rhombohedral Ga3In2P5 [R3m]; PBEsol; lowest q = 0 optical phonon frequency ν_opt (minus sign if imaginary) 42.94 1/cm
orthorhombic Si4TaTi(110) surface [F222], 6.3 Å slab; PBE; avg. NN distance rNN 2.454 angstrom; film thickness measured between the outermost atomic centers 5.637 angstrom; minimum nearest-neighbour distance 2.384 angstrom
Bi5SbSe6Te3, atomically thin sheet; r2SCAN; avg. NN distance rNN 2.907 angstrom; thickness between the outermost atoms 7.430 angstrom; unit-cell parameter a 4.221 angstrom; b 21.98 angstrom; mean Te–neighbor distance (3 nearest neighbors) 3.130 angstrom; mean Se–neighbor distance (3 nearest neighbors) 2.903 angstrom
cubic CuSe2(110) surface [Pa-3], 4.4 Å slab; PBE; theoretical direct band gap 0.403 eV
Tl2O [R-3m], sheet, 1 layer; PBEsol; theoretical direct band gap 0.902 eV
trigonal GeSn [P-3m1], P incorporated on the Ge sublattice (P_Ge) (next to 1 Ge and 3 Sn), x_P = 25%; r2SCAN+D3(BJ); N(E) within ~0.4 eV of EF 0.180 states/eV per atom
rock-salt ILi; PBEsol; volume per atom 26 Å3/atom [experimental value: volume 27.00 Å³/atom (diffraction)]
monoclinic Bi3Ge2SbTe8 [Pm], atomically thin sheet, 2 layers thick; LDA (remark: doubtful); valence band maximum below the vacuum level 5.0 eV
rhombohedral Cl2N2NbSb [R3m], atomically thin sheet, 1 monolayer; PBE+D3(BJ); avg. NN distance rNN 2.314 angstrom; thickness between the outermost atoms 6.606 angstrom; unit-cell parameter a 3.555 angstrom
BaPtSb [P-6m2], Pb substituting for Sb, 1 in 8; rSCAN (remark: doubtful); N(E) within ~0.4 eV of EF 0.557 states/eV per atom
hexagonal MoSe4Ta [P-6m2], neutral missing Se atom (V_Se) (next to 3 Ta), 24-atom supercell, referenced to the pure elements; rev-vdW-DF2; defect formation enthalpy ΔHf 2.6 eV
trigonal PtSe2Te2Ti [P3m1]; PBE; N(E) within ~0.4 eV of EF 0.412 states/eV per atom
rhombohedral GeSb2Te4 [R-3m], Sn incorporated on the Sb sublattice (Sn_Sb), 1/8 substitution; r2SCAN (remark: doubtful: it includes the strain energy of another functional's geometry); ΔE_sub -0.4 eV
Pt2GeSi [P21/m], (010) surface, 3.7 Å film; PBE; electron work function 4.8 eV
SnC [P63mc], neutral Sn vacancy (site 2 of 2), 32-atom cell; LAK; maximum site-projected spin moment 0.419 μ_B
tetragonal ClGe2PZr2 [P4mm], Se incorporated on the P sublattice (Se_P), 1/4 substitution; AM05 (remark: doubtful); N(E) within ~0.4 eV of EF 0.282 states/eV per atom